Simulation summary

| Formula | Symmetry | System | Theory | Remark | Result | experiment |
|---|---|---|---|---|---|---|
| Pb<sub>4</sub>Si<sub>3</sub> | R3m, no. 160 | - | LDA | doubtful: it includes the strain energy of another functional's geometry | heat of formation 0.40 eV atom⁻¹ | - |
| ZnAg<sub>4</sub>Sr | P-6m2, no. 187 | - | HSE06 | without LO-TO splitting | top zone-centre optical mode 179 1/cm | - |
| LuBiC3N6 | R3 | - | LAK | - | onset energy of strong light absorption (abs. coeff. 10/μm) 3.418 eV; optical reflectance for 589 nm light 14.98 %; refractive index at 589 nm 2.263; extinction coefficient κ (λ = 589 nm) 0.000; refractive index at 193 nm 1.518; extinction coefficient κ (λ = 193 nm) 1.047 | - |
| TiSnS2Se2 | C2/m | - | vdW-DF3-opt2 | - | heat of formation -0.80 eV atom⁻¹ | - |
| TeAsI | P21/m | - | rev-vdW-DF2 | - | electron effective mass m* 0.20 m0 | - |
| ReHfSe<sub>3</sub>Te | P3m1, no. 156 | - | vdW-DF2 | - | total magnetic moment per atom 0.16 μB/atom | - |
| ZrGeO4 | P4/nbm | - | r2SCAN+D3(BJ) | - | volume per atom 10.3 Å³ per atom | ZrGeO4 (I41/a): volume 10.41 Å³/atom (diffraction) |
| AsSe | P21/c | - | SCAN0 | - | calculated bandgap 2.60 eV | AsSe (amorphous): optical gap 1.55 eV (298 K, glass; edge at 15% transmission, 0.178 cm thick (absorption about 8 cm-1), optical transmission) |
| ZrWS<sub>2</sub>Se<sub>2</sub> | P3m1, no. 156 | - | GFN1-xTB (tight binding) | doubtful: it relaxed to a cell whose proportions differ from the given one's by over 8% | volume per atom 19.9 Å³ per atom | - |
| VLi<sub>7</sub>O<sub>6</sub> | R3, no. 146 | - | PBEsol | - | volume per atom 8.5 Å³ per atom | - |
| Ni<sub>2</sub>MgO<sub>3</sub> | Cmmm, no. 65 | on the lattice of MgCu2O3 | HISS | doubtful: the run may have ended in a false, metastable or unconverged electronic or spin state | total magnetic moment per atom 0.00 μB/atom | - |
| Ag<sub>2</sub>Rh<sub>4</sub>HfSi | P4/mmm, no. 123 | on the lattice of HfRh4Zn2Si | PBEsol | - | bulk modulus B<sub>0</sub> 291 GPa | - |
| ZrTaSi | P-62m | - | SevenNet-l3i5 (machine-learned potential) | without LO-TO splitting | top zone-centre optical mode 411 1/cm | - |
| PtBa<sub>2</sub>F<sub>6</sub> | I4/mmm, no. 139 | - | AM05+U | doubtful: a missing or small moment may come from starting with too little spin, or none | DOS within ~0.2 eV of E<sub>F</sub> 0.120 states/eV per atom | - |
| AgCo<sub>2</sub>Si<sub>4</sub> | R-3m, no. 166 | - | PET-OMat-S (machine-learned potential) | without LO-TO splitting | top zone-centre optical mode 360 1/cm | - |
| U3Sb4 | I-43d | - | PBEsol | - | max. atomic spin moment m<sub>s</sub> 1.854 Bohr magnetons | ordered moment 1.72 μB (Th3P4 type, for U, U1-4 sites, net moment along [001]) |
| Ba2AuAg3Pb4 | P-4m2 | - | PET-OMAD-S (machine-learned potential) | - | lowest ω<sub>opt</sub>(Γ) (< 0 if imaginary) -26.90 1/cm | - |
| face-centered cubic Ar | - | - | r2SCAN+D3(BJ) | - | volume per atom 37.1 Å³ per atom | - |
| HfGa<sub>2</sub>MgO<sub>6</sub> | R3, no. 146 | +3% uniaxial strain along [0001], other dimensions held | HSE06 | - | calculated minimum direct band gap 5.098 eV; elastic strain energy 7.961 meV per atom; uniaxial stress (tension positive) 8.212 GPa | - |
| Bi<sub>2</sub>VZr<sub>3</sub>Hf<sub>3</sub> | P-62m, no. 189 | - | SOGGA | - | DOS within ~0.2 eV of E<sub>F</sub> 0.778 states/eV per atom | - |
| Cu<sub>4</sub>ScP<sub>2</sub> | P4<sub>2</sub>/mnm, no. 136 | - | PET-OMat-S (machine-learned potential) | without LO-TO splitting | top zone-centre optical mode 367 1/cm | - |
| In<sub>2</sub>NaAgTe<sub>4</sub> | I-42m, no. 121 | - | HSE06 | - | calculated bandgap 1.06 eV | - |
| C<sub>3</sub>H<sub>6</sub>N<sub>8</sub>O | P2<sub>1</sub>/c, no. 14 | at 4 GPa | r2SCAN+D3(BJ) | - | volume per atom 8.1 Å³ per atom | C3H6N8O (P21/c) at ambient pressure: volume 9.62 Å³/atom (116 K, diffraction) |
| In<sub>6</sub>K | Pm-3m, no. 221 | - | PBEsol | - | DOS within ~0.2 eV of E<sub>F</sub> 0.434 states/eV per atom; elastic stiffness constant C<sub>11</sub> 49.38 GPa; elastic stiffness constant C<sub>12</sub> 5.54 GPa; elastic stiffness constant C<sub>44</sub> -2.19 GPa | - |